DFT results

Within PET-OMAD-S (machine-learned potential), the tantalum titanium silicide TaTiSi4 [No. 38] is found to have a volume per atom of 14 Å3/atom.

body-centered cubic copper was studied in GGA-PBEsol, where its volume per atom equals 11 Å3/atom. Measurements on Cu (Fm-3m) find a volume of 11.50 Å³/atom (diffraction).

Ag3 Al3 F6 N2 [No. 115] (under 8 GPa) was studied in PET-OMAD-S (machine-learned potential), where its volume per atom equals 11 Å3/atom.

Within rSCAN, ordered Sc0.5Ga0.5N [No. 123] is found to have a volume per atom of 11 Å3/atom.

S2 Se1 Zn3 [No. 8] was studied in MACE-MPA-0 (machine-learned potential), where its volume per atom equals 21 Å3/atom.

Within PET-OMat-S (machine-learned potential), Hf4S7Se [R3m] is found to have a volume per atom of 24 Å3/atom.

Within vdW-DF-cx, the niobium titanium oxide NbTi3O8 [No. 10] (-1% isotropic strain within the (010) plane) is found to have a volume per atom of 11 Å3/atom.

ordered OsGe0.25Si0.75 [No. 146] (+1.5% isotropic strain within the (11-20) plane) was studied in MACE-MPA-0 (machine-learned potential), where its volume per atom equals 14 Å3/atom.

Within GGA-PBE, willemite-II Si3N4 [I-43d] (+2% biaxial strain in the (001) plane) is found to have a volume per atom of 10 Å3/atom. When unstrained Si3N4 (P63/m) is measured, the volume is 10.39 Å³/atom (200 K, diffraction).

the scandium copper indium oxide ScCu4In3O8 [No. 12] was studied in GGA-PBE, where its volume per atom equals 14 Å3/atom.

Ni1 Se1 Te1 [No. 156] was studied in PW91, where its volume per atom equals 21 Å3/atom.

Within RPBE, As3 B1 Ga1 In1 [No. 156] is found to have a volume per atom of 24 Å3/atom.